formula, space group, case, functional, cell volume per atom [Å^3/atom], experimental value
SiC, Pmm2, -, GFN1-xTB (tight binding), 11.4, "SiC (24-layer polytype, R3m): volume 10.37 Å³/atom (diffraction)"
CrTiC2, R-3m, -, PET-MAD-S 1.6 (machine-learned potential), 9.1, -
ReCs2Cl6, Fm-3m, -, PBE, 32.7, volume 29.96 Å³/atom (diffraction)
K2ClI, R-3m, -, r2SCAN, 37.4, -
CoCu5, P4/mmm, -, PBE, 11.8, -
BAlAsBi, P3m1, -, r2SCAN+rVV10, 21.9, -
NbTaY2O8, C222, under 3 GPa pressure, PBE, 14.6, -
VFeN2Cl2, P-6m2, -, rev-vdW-DF2, 15.3, -
Mn2EuCSi, Cmcm, -, PBE+U, 14.7, -
Ni4CeSi, Cmmm, -, PBE, 13.9, -
FeTbP2, P4/nmm, -, PBE, 16.5, -
SnGeSi3, R3m, -, PBE, 24.1, -
post-perovskite Ga2O3, -, -, SevenNet-0+D3(BJ) (machine-learned potential), 9.4, "Ga2O3 (C2/m): volume 10.44 Å³/atom (273 K, diffraction)"
CuIn4AuSn4, C2, -, PBEsol, 23.6, -
TiNbC2, P4/mmm, at 3 GPa, PBE, 10.6, -
hexagonal Gd2O3, P-3m1, [1-100] axis strained uniaxially by -3%, rigid-ion Morse (force field), 15.0, "unstrained Gd2O3 (Ia-3): volume 15.80 Å³/atom (293 K, diffraction)"